Calculated properties

MgFeB4 (P6/mmm), In substituting for Mg, 1 in 4 | DFT-LDA (remark: doubtful: it includes the strain energy of another functional's geometry) | substitution energy 2.7 eV
ordered Hf0.2Ti0.8N (R-3m) | DFT (PBEsol) | formation energy -1.9 eV per atom
SnGeSe2 (Pmc21), sheet, 1 layer | DFT-LDA (remark: doubtful: it includes the strain energy of another functional's geometry) | formation energy -0.2 eV per atom
Al3 As3 Ga2 In1 P3 (Cm) | PBEsol+D3(BJ) | hole mass (harmonic mean over directions) 0.216 m_e
1T-PtSSe, chlorine atom occupying a sulfur lattice site, 11.1% Cl | PBE+D3(BJ) | density of states within about 0.4 eV of the Fermi level 0.255 states/eV per atom
VPBr (P63mc) | PBE+D3(BJ) | lattice constant a 3.275 Å | lattice constant c 11.73 Å
Bi1 C3 In1 N6 (R3c) | DFT (PBEsol) | lattice constant a 6.410 Å | lattice constant c 29.24 Å
C1 Ge7 (P-43m) | MACE-MPA-0 (machine-learned potential) | volume 20 Å³ per atom
InSe (Pnnm), Cd substituting for In, 1 in 16 | DFT (PBEsol) | substitution energy 0.7 eV
La1 O1 Sb1 Zn1 (P4/nmm), (100) facet, 8.4 Å film | DFT (r2SCAN) | mean distance to the nearest neighbour 2.457 Å | distance between the film's outermost nuclei 6.778 Å | shortest distance between two atoms 2.225 Å
ordered Si0.5Ge2.5C (P-42m) | DFT (PBE) | volume 17 Å³ per atom
orthorhombic LaTaO4 | DFT (PBE) | formation energy -3.3 eV per atom
S4 Sn1 Zr1 (P2/m) | PBE+D3(BJ) | lattice constant a 5.725 Å | lattice constant b 3.642 Å | lattice constant c 6.409 Å | β of the conventional cell 91.97 °
Cl1 Ga1 Te1 (Pnnm), isolated sheet, 1 layer | HSE06@PBE | calculated band gap 3.2 eV
B20 MnSi (P213) | DFT (PBEsol) | density of states within about 0.2 eV of the Fermi level 0.686 states/eV per atom | spin polarisation near the Fermi level -36.49 % | largest spin moment on one atom 0.963 μB [experiment: ordered moment = 0.4 μB (cubic B20, for Mn, helimagnetic ordered state)]
B1 Ga5 P6 (P3m1) | DFT (r2SCAN) | lattice constant a 3.741 Å | lattice constant c 18.63 Å
Ir5 Ru1 (C2/m) | DFT-LDA | calculated band gap 0.0 eV
ordered Mg0.75Zn0.25O (Pm-3m), gallium atom occupying a magnesium lattice site, 1 in 12 | DFT (PBEsol) | calculated widest gap near the Fermi level 1.760 eV | calculated gap between filled and empty levels 0.000 eV
O5 Ta1 V1 (P21/m), (010) facet, 3.7 Å film | CHGNet 0.3.0 (machine-learned potential) | surface energy 0.4 J/m²
Ni3 O6 Te1 (R3), sulfur atom occupying a tellurium lattice site, 1 in 4 | DFT (PBEsol) (remark: not the ground state) | net spin moment of the cell 24 μB | largest spin moment on one atom 1.555 μB
AuCd-type MoIr, (110) facet, 10.6 Å film | DFT (PBEsol) (remark: doubtful: it includes the strain energy of another functional's geometry) | surface energy 3.5 J/m²
Pb8Se3STe4 (R-3m) | DFT (PBEsol) | volume 30 Å³ per atom
ordered Si1.5Ge0.5C (I-4m2), (100) facet, 8.2 Å film | DFT (PBEsol) | work function 4.5 eV
Al2 Mg1 O8 Sc2 Zn1 (Imm2) | rigid-ion Morse (force field) | bulk modulus 187 GPa
Li2 Mn1 N2 (P-3m1) | hybrid DFT (HSE06) | calculated widest gap near the Fermi level 1.863 eV | calculated gap between filled and empty levels 1.863 eV | largest spin moment on one atom 3.145 μB
Se1 Sn1 Te1 (P3m1), (11-20) facet, 4.1 Å film | DFT (r2SCAN) | work function 4.8 eV
Ca1 Pt6 Zr1 (P4/mmm), scandium atom occupying a zirconium lattice site, 1 in 4 | DFT (PBE) | lattice constant a 4.068 Å | lattice constant c 8.132 Å | mean distance from the doped site to its 12 nearest neighbours 2.840 Å | change in volume per atom -0.354 %
ordered W0.5Mo0.5O3 (Pm), isolated sheet, 1 layer | DFT (r2SCAN) (remark: doubtful: it includes the strain energy of another functional's geometry) | formation energy -2.1 eV per atom
wurtzite InSb (P63mc), (11-20) facet, 9.2 Å film | DFT (PBEsol) | electron affinity 3.8 eV [experiment: InSb (F-43m): electron affinity = 4.59 eV]
Mn2 O6 Sn1 Ti1 (R3), scandium atom occupying a titanium lattice site, 1 in 4 | DFT (PBE) | substitution energy -0.4 eV
ordered PbS0.5Se0.5 (P4/nmm), (100) facet, 8.6 Å film | DFT (PBEsol) | mean distance to the nearest neighbour 2.786 Å | distance between the film's outermost nuclei 6.452 Å | shortest distance between two atoms 2.732 Å
Cu1 Ni1 S2 (P3m1), platinum atom occupying a nickel lattice site (site 3 of 3), 1 in 9 | DFT (PBE) (remark: doubtful: it includes the strain energy of another functional's geometry) | substitution energy 0.4 eV